First-principles data

AcOCl (P4/nmm) / HSE06 / theoretical band gap 5.79 eV
Sr2Ir (Fm-3m) / r²SCAN / theoretical band gap 0.00 eV
Zn₅SeS₄ (I-4m2, #119) / r²SCANh / theoretical band gap 3.07 eV
Ge₂As₂Se₅ (P-3m1, #164) / rev-vdW-DF2 / theoretical band gap 0.41 eV
chalcopyrite LiInSe₂ (I-42d, #122) / HSE06 / theoretical band gap 2.61 eV [experiment: LiInSe2 (Pna21): band gap = 2.86 eV]
Lu₂ZrO₅ (C2/c, #15) / DD-RSH-CAM with spin-orbit coupling / theoretical band gap 7.32 eV
GeS (Cmcm, #63) / HSE06 / theoretical band gap 0.83 eV [experiment: GeS (Pnma): band gap = 1.65 eV]
NaPt₄Cd₈ (I4/mmm, #139) / r²SCAN / theoretical band gap 0.00 eV
CaAl2P2 (P63/mmc) / evGW0 / theoretical band gap 1.35 eV
Ca₄TiN₄ (P-1, #2) / HSE06+D3 / theoretical band gap 2.61 eV
MgSbF5 (C2/c) / HSE06 / theoretical band gap 5.90 eV
Sr₂Pd (C2/m, #12) / r²SCAN+rVV10 / theoretical band gap 0.00 eV
MnRh₄Zn₃ (Pmmm, #47) / r²SCAN / theoretical band gap 0.00 eV
AcHgTl (P6₃mc, #186) / PBEsol / theoretical band gap 0.00 eV
MgGaAlS₄ (I-4, #82) / HSE06 / theoretical band gap 4.30 eV
Ag₂MoCl₆ (R-3, #148) / HSE06 / theoretical band gap 0.83 eV
spinel CdAl2S4 (Fd-3m) / DD-r²SCANH with spin-orbit coupling / theoretical band gap 3.99 eV [experiment: CdAl2S4 (tetragonal, I-4): band gap = 4.2 eV (approximate)]
MgSc2S4 (Fd-3m) / HSE06 / theoretical band gap 2.63 eV [experiment: band gap = 3.0 eV (powder, 300 K, optical)]
In₅As₃Se₃ (Pmm2, #25) / HSE06 / theoretical band gap 0.87 eV
Ag₂InGaO₄ (P2/m, #10) / HSE06 / theoretical band gap 1.69 eV
cubic Mg₂Ge / G0W0 with spin-orbit coupling / theoretical band gap 0.69 eV [experiment: band gap = 0.74 eV (extrapolated to 0 K)]
Mg₂HgS₃ (Fdd2, #43) / HSE06 / theoretical band gap 2.78 eV
CaGdSb (I4/mmm, #139) / r²SCAN / theoretical band gap 0.00 eV
Lu₃AlO₆ (R-3, #148) / HSE06 / theoretical band gap 6.09 eV
LiTi₂O₄ (C2/m, #12) / r²SCAN / theoretical band gap 0.17 eV
scheelite-type RbReO₄ / DD-r²SCANH with spin-orbit coupling / theoretical band gap 7.99 eV
In2SiO5 (C2/c) / HSE06 / theoretical band gap 3.52 eV
CaAg₂SnS₄ (I-42m, #121) / HSE06 / theoretical band gap 2.10 eV
Hg₄In₂O₇ (P6₃/mmc, #194) / HSE06 / theoretical band gap 0.00 eV
Li₂ZrO₃ (C2/m, #12) / HSE06 / theoretical band gap 5.78 eV [experiment: Li2ZrO3 (C2/c): smallest direct gap = 5.5 eV (powder, UV-vis diffuse reflectance)]
MnAlF₅ (Cmcm, #63) / HSE06 / theoretical band gap 6.07 eV
Mg(SH)Cl (P6₃mc, #186) / an optimally tuned hybrid / theoretical band gap 6.52 eV